We ran MACE-MPA-0 (machine-learned potential) on SrTiO3 (STO) (Amm2) and found that its average volume per atom is 12.4 Å³ per atom. Measurements on SrTiO3 (Pm-3m) find a volume of 11.85 Å³/atom (diffraction).
When LaIr5 (P6/mmm) is calculated with MACE-MPA-0 (machine-learned potential), the average volume per atom is 18.2 Å³ per atom. When it is measured, the volume is 17.68 Å³/atom (diffraction).
We ran PBEsol on Rb6AuCuO2 (P-6m2) ((0001) plane strained biaxially by +3.6%) and found that its average volume per atom is 35.7 Å³ per atom.
When LaY2AlO6 (Pmn21) is calculated with PBEsol, the average volume per atom is 13.7 Å³ per atom.
We ran PBEsol on La8N4S3Se3 (Pm) (-0.75% biaxial strain in the (001) plane) and found that its average volume per atom is 24.2 Å³ per atom.
We ran rev-vdW-DF2 on PbSiCSn (R3m) (at 3 GPa) and found that its average volume per atom is 20.0 Å³ per atom.
When Ru4PbSi3 (R3) is calculated with r2SCAN, the average volume per atom is 14.7 Å³ per atom.
When In4Te2SeS (Fmm2) is calculated with PBEsol, the average volume per atom is 28.1 Å³ per atom.
We ran PET-OMat-S (machine-learned potential) on HfC (P63mc) (remark: doubtful: it relaxed to a cell whose proportions differ from the given one's by over 8%) and found that its average volume per atom is 15.4 Å³ per atom.
We ran GFN1-xTB (tight binding) on Si5Ge7 (Cm) (at 2 GPa) and found that its average volume per atom is 22.7 Å³ per atom.
We ran r2SCAN on hcp rubidium (P63/mmc) and found that its average volume per atom is 95.2 Å³ per atom. In experiments on Rb (Im-3m), the volume is 88.14 Å³/atom (77 K, diffraction).
We ran MACE-MPA-0 (machine-learned potential) on ZnMnSeS (P3m1) and found that its average volume per atom is 23.1 Å³ per atom.
We ran SevenNet-l3i5 (machine-learned potential) on MgZn7Te8 (Pm) and found that its average volume per atom is 30.3 Å³ per atom.
When HfSnO4 (R-3m) is calculated with PBEsol, the average volume per atom is 11.0 Å³ per atom.
When InAlN2 (R3m) (-1.6% [0001] uniaxial strain) is calculated with PET-OMAD-S (machine-learned potential), the average volume per atom is 12.8 Å³ per atom.
We ran PBEsol on CoNiSi4 (C2/m) (-2.4% uniaxial strain along [100]) and found that its average volume per atom is 12.5 Å³ per atom.
We ran PBE on InSc3N4 (Pmm2) (+3% biaxial strain in the (001) plane) and found that its average volume per atom is 14.3 Å³ per atom.
When laffittite (AgHgAsS3) is calculated with PET-MAD-S 1.6 (machine-learned potential), the average volume per atom is 22.8 Å³ per atom. Experimentally, AgHgAsS3 (Cc) has a volume of 21.86 Å³/atom (diffraction).
We ran PET-MAD-S 1.6 (machine-learned potential) on HfNb3N4 (R-3m) (at 4 GPa) and found that its average volume per atom is 10.8 Å³ per atom.
When YSc2Al3N6 (Cm) is calculated with PET-OMat-S (machine-learned potential), the average volume per atom is 10.7 Å³ per atom.
When α-copper indium diselenide is calculated with PET-OMat-S+D3(BJ) (machine-learned potential), the average volume per atom is 24.3 Å³ per atom. In the lab, CuInSe2 (I-42d) shows a volume of 24.26 Å³/atom (diffraction).
We ran PBE on MgCd2Zn3O6 (C222) (+0.5% biaxial strain in the (010) plane) and found that its average volume per atom is 13.8 Å³ per atom.
We ran MACE-MPA-0 (machine-learned potential) on Pb3HgTe4 (R3m) and found that its average volume per atom is 44.8 Å³ per atom.
When Zr3TiN4 (I4/mmm) is calculated with r2SCAN, the average volume per atom is 11.5 Å³ per atom.